DFT results

With DFT-PBE, we obtain for trigonal CdZnSe2 (P3m1) (remark: without LO-TO splitting) a highest Γ-point phonon frequency of 195 cm^-1.
With optB86b-vdW, we obtain for hexagonal WS2 (tungsten(IV) sulfide) (P63/mmc) (+1.2% biaxial strain in the (0001) plane) (remark: without LO-TO splitting) a highest Γ-point phonon frequency of 427 cm^-1. Experimentally, WS2 (P63/mmc) has a highest zone-centre phonon of 438 cm⁻¹ (at 300 K, by infrared reflectance, on a pressed pellet).
Calculations on tetragonal YGaN2 (P4/mmm) with DFT-r2SCAN (remark: without LO-TO splitting) yield a highest Γ-point phonon frequency of 568 cm^-1.
With DFT-PBE, we obtain for trigonal ScYN2 (P3m1) (remark: without LO-TO splitting) a highest Γ-point phonon frequency of 527 cm^-1.
With MACE-MPA-0 (machine-learned potential), we obtain for tetragonal HfZrO4 (hafnium zirconate) (P-4m2) (remark: without LO-TO splitting) a highest Γ-point phonon frequency of 630 cm^-1.
With DFT-PBEsol, we obtain for tetragonal CuIn2AsS2 (I-4m2) (on the lattice of CuIn2SbS2) (remark: doubtful: differences from other cells or methods may come from unequal k-meshes, smearings or other settings; without LO-TO splitting) a highest Γ-point phonon frequency of 274 cm^-1.
Calculations on rhombohedral TiSiC2 (R3m) (-1.5% biaxial strain in the (0001) plane) with DFT-PBEsol (remark: without LO-TO splitting) yield a highest Γ-point phonon frequency of 765 cm^-1.
Calculations on cubic Cs2LiSbI6 (Fm-3m) with WC (remark: without LO-TO splitting) yield a highest Γ-point phonon frequency of 234 cm^-1.
With DFT-PBE, we obtain for tetragonal sodium tetrahydroaluminate (-1.5% biaxial strain in the (001) plane) (remark: without LO-TO splitting) a highest Γ-point phonon frequency of 1765 cm^-1. Measurements on unstrained NaAlH4 (I41/a) find a highest zone-centre phonon of 1762 cm⁻¹ (Raman).
Calculations on trigonal GeSi5 (P3m1) with DFT-PBEsol (remark: without LO-TO splitting) yield a highest Γ-point phonon frequency of 497 cm^-1.
Calculations on MoSTe (R3m) (+1.2% biaxial strain in the (0001) plane) with PET-OMat-S+D3(BJ) (machine-learned potential) (remark: without LO-TO splitting) yield a highest Γ-point phonon frequency of 423 cm^-1.
With MACE-MPA-0 (machine-learned potential), we obtain for RuMn3O8 (Pm) (remark: not the ground state; without LO-TO splitting) a highest Γ-point phonon frequency of 522 cm^-1.
With PET-OMAD-S (machine-learned potential), we obtain for rhombohedral LiVO2 (R-3m) (remark: without LO-TO splitting) a highest Γ-point phonon frequency of 615 cm^-1.
Calculations on tetragonal AlCu (P4/mmm) (-2.25% uniaxial strain along [110]) with PET-OMat-S (machine-learned potential) (remark: without LO-TO splitting) yield a highest Γ-point phonon frequency of 262 cm^-1.
With SevenNet-l3i5+D3(BJ) (machine-learned potential), we obtain for 2H-gallium(III) antimonide (remark: without LO-TO splitting) a highest Γ-point phonon frequency of 189 cm^-1. When GaSb (zinc blende, F-43m) is measured, the highest zone-centre phonon is 225.6 cm⁻¹ (Raman scattering).
Calculations on Ge2Sc2Te5 (P-3m1) with DFT (LDA) (remark: without LO-TO splitting) yield a highest Γ-point phonon frequency of 248 cm^-1.
Calculations on rhombohedral Li2SbNbS6 (R-3) with SevenNet-l3i5 (machine-learned potential) (remark: without LO-TO splitting) yield a highest Γ-point phonon frequency of 343 cm^-1.
Calculations on tetragonal InGa2As3 (I-4m2) (+1.6% biaxial strain in the (001) plane) with DFT-PBEsol (remark: without LO-TO splitting) yield a highest Γ-point phonon frequency of 244 cm^-1.
With DFT-PBE, we obtain for tetragonal SnGeSi6 (P-42m) (at 1.5 GPa) (remark: without LO-TO splitting) a highest Γ-point phonon frequency of 468 cm^-1.
Calculations on TlBiGe2N4 (I-4) with MACE-MPA-0 (machine-learned potential) (remark: doubtful: it relaxed to a cell whose proportions differ from the given one's by over 8%; without LO-TO splitting) yield a highest Γ-point phonon frequency of 663 cm^-1.
Calculations on trigonal HfSSe (P3m1) with SevenNet-l3i5+D3(BJ) (machine-learned potential) (remark: without LO-TO splitting) yield a highest Γ-point phonon frequency of 319 cm^-1.
With DFT-PBE, we obtain for tetragonal PNbS4 (I-4) (remark: without LO-TO splitting) a highest Γ-point phonon frequency of 414 cm^-1.
Calculations on rhombohedral YAlO3 (yttrium monoaluminate) (R-3c) (-3.6% uniaxial strain along [0001]) with PET-OMat-S (machine-learned potential) (remark: without LO-TO splitting) yield a highest Γ-point phonon frequency of 762 cm^-1.
Calculations on tetragonal In2PAs (P-4m2) (-0.8% biaxial strain in the (110) plane) with DFT-PBEsol (remark: without LO-TO splitting) yield a highest Γ-point phonon frequency of 303 cm^-1.